crystal & symmetry & case & functional & result & experimental value \\
\hline
cubic Ti & Fm3̄m & - & PBE & unit-cell parameter a 4.113 Å; ρ_calc 4.568 g/cm3; mean nearest-neighbour (NN) spacing 2.909 Å; shortest distance between titanium and a neighbouring atom 2.909 Å & Ti (fcc, Fm-3m): a = 4.116 Å (film, nanostructure, nanocrystalline, ECR plasma sputtered on NaCl, X-ray and electron diffraction); Ti (α, hcp, P63/mmc): density = 4.51 g/cm³ (293 K) \\
LaPt5 & P6/mmm & -1.5% biaxial strain in the (0001) plane & PBEsol & unit-cell parameter a 5.302 Å; cell parameter along the c axis 4.421 Å; ρ_calc 17.19 g/cm3; mean nearest-neighbour (NN) spacing 2.732 Å; minimum first-shell coordination distance d_min of Pt 2.651 Å; first-shell Pt bond distance (max.) 2.689 Å & unstrained LaPt5 (P6/mmm): a = 5.39, c = 4.38 Å (quoted from Pearson's handbooks) \\